Computed values

When rock-salt CsF in Fm-3m (+2.25% biaxial strain in the (001) plane) is calculated with PBEsol, the theoretical minimum vertical band gap is 5.542 eV.

We ran r2SCAN+SOC on HgPdYGe$_{2}$ in I$\bar{4}$m2 and found that its V/N is 19.6 Å³/atom.

When HfCdN$_{2}$ in I4$_{1}$/amd is calculated with PBEsol, the V/N is 12.5 Å³/atom.

When HfZn$_{2}$O$_{4}$ in Imma is calculated with HSE06, the theoretical minimum vertical band gap is 4.349 eV.

We ran HSE06 on tetragonal Rb5KO2Te in P4/mmm and found that its V/N is 38.4 Å³/atom.

When Al$_{2}$SSe$_{2}$ in Imm2 is calculated with PET-MAD-S 1.6+D3(BJ) (machine-learned potential), the V/N is 23.7 Å³/atom.

We ran SevenNet-0 (machine-learned potential) on Sr$_{2}$Ba$_{2}$As$_{2}$O in I4/mmm and found that its minimum optical phonon frequency ω$_{min}$ at the Γ point (imaginary modes negative) is 51.06 cm^-1.

We ran PBEsol on NiAs-type magnesium oxide and found that its maximum zone-centre phonon frequency ω$_{max}$ of the modelled cell is 623.8 cm^-1.

We ran PBEsol on PdLaAs$_{2}$ in R$\bar{3}$m and found that its ⟨ρλ⟩ (orientational average) is 18.67 10⁻¹⁶ Ω m², its ab-plane ρ × λ is 14.54 10⁻¹⁶ Ω m², its out-of-plane (c-axis) ρλ product is 43.10 10⁻¹⁶ Ω m², its ν$_{VRH}$ is 0.368, its isotropic aggregate V$_{P}$ is 4.146 km/s and its speed of sound (shear waves, polycrystal) is 1.892 km/s.

We ran HSE06+D3(BJ) on Sn$_{3}$ZrS$_{7}$Se in P3m1 (+2.25% shear strain between [11-20] and [1-100]) and found that its minimum optical phonon frequency ω$_{min}$ at the Γ point (imaginary modes negative) is 22.30 cm^-1.

We ran LDA on CdAt$_{2}$ in R$\bar{3}$m and found that its CBM effective mass is 0.11 m_0.

We ran PBEsol on Ta2WB6 in R-3m (remark: doubtful: the cell and its end members may not have kept one structure) and found that its energy relative to the composition-weighted average of TaB$_{2}$ and WB$_{2}$ in their P6/mmm forms is 6.472 meV/atom.

When α-rhombohedral boron (+1.2% biaxial strain in the (0001) plane) is calculated with PBEsol, the minimum optical phonon frequency ω$_{min}$ at the Γ point (imaginary modes negative) is 486.0 cm^-1, the one-third of the trace of the high-frequency dielectric tensor is 9.473, the orientationally averaged refractive index in the long-wavelength limit is 3.078 and the optical anisotropy Δn (n$_{e}$ − n$_{o}$) is -0.444. In experiments on unstrained B (beta-rhombohedral, R-3m), the electronic permittivity is 8.4 (polycrystal, short-wavelength side of the 21 um absorption band). In experiments on unstrained B (β-rhombohedral, R-3m), the refractive index is 3.3 (at 500 nm).

We ran HSE06 on CuYMgAsP in Cm and found that its V/N is 19.9 Å³/atom.

We ran evGW0@r2SCAN on NbLa$_{2}$KO$_{6}$ in C2/m (-1.5% biaxial strain in the (010) plane) and found that its theoretical bandgap is 5.85 eV.

We ran RPA@r2SCAN on SnAu$_{2}$BaS$_{2}$Se$_{2}$ in C2 and found that its enthalpy of formation is -0.86 eV per atom.

When MgRb$_{4}$P$_{2}$ in R$\bar{3}$m is calculated with HISS (remark: without LO-TO splitting), the top zone-centre optical mode is 484 cm^-1.

We ran r2SCAN+D4+SOC on Al$_{2}$Ga$_{2}$Te$_{5}$Se in Cm (remark: doubtful: it includes the strain energy of another functional's geometry) and found that its enthalpy of formation is -0.47 eV per atom.

We ran HSE06+D3 on γ′-gallium selenide in R$\bar{3}$m (at 3 GPa) and found that its theoretical minimum vertical band gap is 1.764 eV. Measurements on GaSe (ε, P-6m2) at ambient pressure find a smallest direct gap of 2.03 eV (single crystal, 300 K, from excitonic lineshape fit to absorption edge, E perpendicular to c, optical absorption).

When AuCsC$_{2}$ in P4/mmm is calculated with GW (G₀W₀@HSE06), the theoretical minimum vertical band gap is 3.867 eV.

When Al$_{2}$Co$_{3}$Nb in P4/mmm is calculated with HSEsol, the density of states within about 0.2 eV of the Fermi energy is 0.305 states/eV per atom, the Hill shear modulus is 133.5 GPa, the Hill Young's modulus E$_{H}$ is 334.7 GPa, the elastic tensor component C$_{11}$ is 396.4 GPa, the elastic tensor component C$_{12}$ is 142.3 GPa and the elastic tensor component C$_{13}$ is 143.4 GPa.

We ran HSE06 on InBr in Cmcm and found that its V/N is 33.8 Å³/atom. Experiment gives it a volume of 32.67 Å³/atom (diffraction).

When Au$_{2}$ScCdSi$_{2}$ in P$\bar{6}$m2 is calculated with HSE06, the V/N is 18.1 Å³/atom.

When HfNb3Se6 in R-3 is calculated with PBEsol, the V/N is 22.9 Å³/atom.